Computed values

## C20H24N4O10 in P-1, P = 1.5 GPa
HSE06+D3 results
mean electron effective mass: 4.61 electron masses

## CS14 in R-3m, P = 3 GPa
r2SCAN+D4 results
hole mass (harmonic mean over directions): 2.644 m_e

## ordered Sc0.5Ga0.5N in R-3m
DFT (r2SCAN) results
calculated smallest direct gap: 3.301 eV

## HoY2O4I in P4/mmm, on the lattice of HoBi2O4I
DFT (r2SCAN) results
largest spin moment on one atom: 3.891 μB

## Ta-Co-Ag compound Ta4Co7Ag in R-3m
DFT-PBEsol results
lowest optical phonon at the zone centre (negative if imaginary): -99.76 cm⁻¹

## indium bismuth telluride (In2BiTe) in R-3m
DFT (r2SCAN) results
bulk modulus: 47 GPa

## Co-Pd-Ni compound Co3Pd4Ni in Pmm2, +0.5% axial strain in the [010] direction
DFT-PBEsol results
lattice constant a: 2.648 Å
lattice constant b: 4.252 Å
lattice constant c: 9.042 Å
density: 10.78 g/cm³
mean distance to the nearest neighbour: 2.561 Å
shortest distance from Pd to its first shell of neighbours: 2.554 Å

## C2H8ClN5O in P-1, -3% axial strain in the [001] direction
rVV10 results
volume: 9.5 Å³ per atom
measured: unstrained C2H8ClN5O (P-1): volume 9.67 Å³/atom (120 K, diffraction)

## HfPdCu in I4mm
r2SCAN+D3(BJ)-ATM results
density of states within about 0.2 eV of the Fermi level: 0.359 states/eV per atom
mean Fermi velocity: 5.348 10⁵ m/s

## Ga2BaB2O7 in Cmcm
DFT (r2SCAN) results
mean electron effective mass: 0.44 electron masses

## zinc-blende BN, shear strain of +3.6% between the [110] and [001] directions
v2-sregTM results
calculated smallest direct gap: 8.557 eV
measured: BN (hexagonal (h-BN), P63/mmc): smallest direct gap 6.4 eV (film, 300 K, photocurrent spectroscopy)

## molybdenum cobalt silicide (MoCo3Si5) in P3m1
r2SCAN+rVV10 results
volume: 13.0 Å³ per atom

## magnesium cadmium mercury telluride (MgCdHg2Te4) in P3m1
DFT-PBEsol results
formation energy: -0.36 eV per atom

## NiLi8 in I4/mmm
DFT (LDA) results
remark: doubtful: it includes the strain energy of another functional's geometry
formation energy: 0.07 eV per atom

## Co-Pd compound CoPd2 in I4/mmm
DFT-PBEsol results
remark: without LO-TO splitting
highest zone-center phonon frequency: 248 cm⁻¹

## C16H4Cl4N4 in P-1, biaxially strained by +0.5% in the (010) plane
GW (G0W0@HSE06) results
calculated band gap: 3.36 eV

## lanthanum scandium gallium nitride (La2Sc3GaN6) in Pm
DFT (r2SCAN) results
formation energy: -1.47 eV per atom

## Zn4HgS2Se3 in R3m, biaxially strained by -0.8% in the (10-10) plane
hybrid DFT (HSE06) results
calculated band gap: 1.86 eV

## Pt-Co-Pd-Ni compound PtCo2PdNi4 in Pmmm, -1% axial strain in the [100] direction
DFT-PBEsol results
calculated band gap: 0.00 eV

## lead tin telluride (Pb3SnTe4) in C2/m
DFT (r2SCAN) results
volume: 34.3 Å³ per atom

## manganese aluminum chloride (MnAlCl6) in C2/m
hybrid DFT (HSE06) results
calculated band gap: 1.32 eV

## Au-Ag-Cu-Sn compound Au7AgCuSn3 in Imm2, +2.4% axial strain in the [010] direction
hybrid DFT (HSE06) results
calculated band gap: 0.00 eV

## NbIr2Co in Amm2
rMS-RPBEl results
density of states within about 0.2 eV of the Fermi level: 0.579 states/eV per atom

## 3R-InAgO2
SevenNet-l3i5 (machine-learned potential) results
volume: 15.5 Å³ per atom
measured: volume 14.63 Å³/atom (diffraction)